DFT (r2SCAN) gives LaZr₃N₅ (space group Pnma) a density of 6.54 g/cc, an energy relative to the most stable decomposition products of 176 meV atom⁻¹ and an energy of cohesion of 6.62 eV per atom. r²SCAN+rVV10 gives Cu₃CdSbS₅ (space group C222) a density of 4.81 g/cc, an energy relative to the most stable decomposition products of 35 meV atom⁻¹, an energy of cohesion of 3.57 eV per atom and a DOS at EF of 0.13 per eV per atom. AMSET (on r²SCAN's bands) predicts that ordered ZnSe₀.₅S₀.₅ (space group P4̄2c) has an electron mobility in the cell of 353.5 cm² V⁻¹ s⁻¹ and a μh in the photovoltaic cell of 35.2 cm² V⁻¹ s⁻¹. DFT (r2SCAN) predicts that ZnScO₂ (space group P3m1) has a density of 4.76 g/cc, an energy relative to the most stable decomposition products of 86 meV atom⁻¹, an energy of cohesion of 5.53 eV per atom and a DOS at EF of 0.04 per eV per atom. DFT (r2SCAN) predicts that WRe3C2 (space group P3m1) has a cell volume per atom of 11.7 Å³/atom. r²SCAN+rVV10 predicts that Ag₂CuPO₄ (space group P2₁/m) has a magnetization M of 0.00 μB per atom. r²SCAN+rVV10 predicts that Rb₂PdCr₂Te₄ (space group Pm) (remark: the magnetic order is undecided) has a site magnetic moment (max.) of 3.41 Bohr magnetons, a μ0M of 0.28 T, a spin polarization ratio at the Fermi energy (absolute value) of 77 % and an energy change from FM to the most stable non-FM ordering of 1 meV per magnetic atom. DFT (r2SCAN) gives Sr₅Ru₃ (space group R3̄m) a site magnetic moment (max.) of 0.14 Bohr magnetons and a μ0M of 0.03 T. DFT (r2SCAN) predicts that Hf₂Al₅Ge (space group P4̄m2) has a density of 6.97 g/cc, an energy relative to the most stable decomposition products of 11 meV atom⁻¹, an energy of cohesion of 4.74 eV per atom and a DOS at EF of 0.18 per eV per atom. DFT (r2SCAN) predicts that Ga₄O₅ (space group Pnma) has a calculated E_gap of 3.40 eV. hybrid DFT (HSE06) predicts that Bi₂Pa₂NpHfO₁₂ (space group Pm) has a cell volume per atom of 13.2 Å³/atom. r²SCAN+U predicts that MgZn₄Fe₂O₈ (space group R3m) has a site magnetic moment (max.) of 3.76 Bohr magnetons, a μ0M of 0.00 T and an energy change from FM to the most stable non-FM ordering of -145 meV per magnetic atom. DFT (r2SCAN) gives V₂CS₂ (space group R3̄m) a magnetization M of 0.00 μB per atom. DFT (r2SCAN) predicts that PdHfO₄ (space group P2/m) has a density of 8.38 g/cc and an energy of cohesion of 5.72 eV per atom. In the lab, Cu2Sb (P4/nmm) shows a density of 8.339 g/cm³. DFT (r2SCAN) gives cuprostibite (Cu₂Sb) a density of 8.53 g/cc, an energy of cohesion of 3.41 eV per atom and a DOS at EF of 0.273 per eV per atom. In experiments on Ca2SiO4 (phase not stated), the formation enthalpy is -538 kcal/mol (298 K). DFT (r2SCAN) predicts that Ca₂SiO₄ (space group C2/c) has a formation energy of -3.28 eV per atom. the learned potential PET-OMATPES, at its own relaxed structure and not DFT's gives CaNiSnN2 (space group Pnma) an equilibrium volume predicted by a machine-learned interatomic potential of 15.41 Å³/atom, a MLIP formation energy (MLIP-relaxed structures) of -0.188 eV per atom and a ML-potential decomposition energy (negative if stable, all structures relaxed with the same potential) of 313 meV atom⁻¹. r²SCAN+rVV10 predicts that Y₂VTe₅ (space group C2/m) has a formation energy of -1.07 eV per atom. DFT (r2SCAN) gives CoPd₂Te₂ (space group C2) a calculated E_gap of 0.00 eV. DFT (r2SCAN) gives MnFeRu₄SnSb (space group P4/mmm) a magnetization M of 1.02 μB per atom. r²SCAN+rVV10 predicts that Hf2O3Se (space group R-3m) has a formation energy of -3.00 eV per atom. r²SCAN+U gives LaMnRhO₄ (space group P1̄) (remark: the magnetic order is undecided) a magnetization M of 0.56 μB per atom. r²SCAN+U predicts that LuVO₃ perovskite has a cell volume per atom of 10.9 Å³/atom. In the lab, AlAsO4 (P3121) shows a formation enthalpy of -1431.1 kJ/mol (298.15 K). DFT (r2SCAN) predicts that AlAsO₄ (space group P4̄2₁m) has a formation energy of -2.15 eV per atom. DFT (r2SCAN) predicts that TaW₇Si₁₆ (space group I4/mmm) has a formation energy of -0.32 eV per atom. DFT (r2SCAN) gives BaMnSc₂S₅ (space group Pbam) a density of 3.63 g/cc and an energy of cohesion of 5.14 eV per atom. r²SCAN+rVV10 predicts that Ru₂As (space group Pnma) has a formation energy of -0.09 eV per atom. Measurements on Ni2B (I4/mcm) find a bulk modulus of 236.8 GPa (powder, high-pressure X-ray diffraction). DFT (r2SCAN) gives Ni₂B (space group I4/mcm) a bulk modulus K of 277 GPa. r²SCAN+rVV10 gives CuIn₂GeO₆ (space group P2₁/c) a formation energy of -1.65 eV per atom. DFT (r2SCAN) gives Bi₂O₃ (space group Ama2) a magnetization M of 0.00 μB per atom. hybrid DFT (HSE06) predicts that MnTcO₃ (space group R32) has a cell volume per atom of 11.2 Å³/atom. DFT (r2SCAN) gives LiVCoGe (space group F4̄3m) a magnetization M of 0.25 μB per atom.